Q: What does PBE+D3 give for an atomically thin sheet of PbFCl-type SrFI (1-layer-thick film) (remark: doubtful)?
A: The hole mass (harmonic mean over directions) is 0.800 m_e.

Task: estimate the r2SCAN result for a neutral C interstitial (C$_{\mathrm{i}}$) in antimony arsenide in No. 160 (As-rich limit, 32-atom supercell).
Answer: formation energy 3.39 eV

Q: What does LDA give for osmium disulfide in No. 58?
A: The computed band gap is 0.16 eV.
In experiments on OsS2 (pyrite, Pa-3), the optical gap is 2.0 eV (polycrystal).

Task: estimate the MACE-MPA-0 (machine-learned potential) result for TiSiGe in No. 22.
Answer: formation energy -0.46 eV/atom

Q: What does PBEsol give for GeC$_{7}$ in No. 215?
A: The computed widest gap near the Fermi level is 2.256 eV and the computed gap between filled and empty levels is 2.256 eV.

Q: What does PET-MAD-S 1.6 (machine-learned potential) give for PtCu$_{3}$ in No. 12?
A: The formation energy is -0.12 eV/atom.
Measurements on PtCu3 (Pm-3m) find a formation enthalpy of -43.2 kJ/mol.

Task: estimate the PET-OMAD-S+D3(BJ) (machine-learned potential) result for the Na$_{6}$PbO$_{5}$ (100) surface in No. 107 (11.7 Å thick film).
Answer: surface energy 1.31 J/m2

Task: estimate the PBE+D3(BJ) result for the (11-20) surface of CsCd4P3 in R-3m (6.5 Å film).
Answer: computed smallest direct gap 0.354 eV

Task: estimate the LDA result for a Pd-on-Au substitution (Pd$_{\mathrm{Au}}$) in Li$_{2}$AuGe in No. 216 (1-in-8 replacement) (remark: doubtful: the k-mesh, or the interpolation on it, may be too coarse).
Answer: density of states within about 0.4 eV of the Fermi level 0.258 states/eV per atom

Task: estimate the PBE+D3 result for an atomically thin sheet of AlBN$_{2}$.
Answer: ionization energy 5.29 eV

Q: What does PBE give for the B1 sodium hydride (110) surface (5.1 Å thick film)?
A: The surface energy is 0.48 J/m2.

Task: estimate the PBE result for BiGaO$_{3}$ in No. 12.
Answer: shortest distance between two atoms 1.935 Å